First-principles data

1. BP (space group No. 194), 2D sheet, 3-layer-thick film: hybrid DFT (HSE06) calculated smallest direct gap 0.529 eV; vs measured: BP (F-43m): smallest direct gap 4.25 eV (film, photo- and electroreflectance)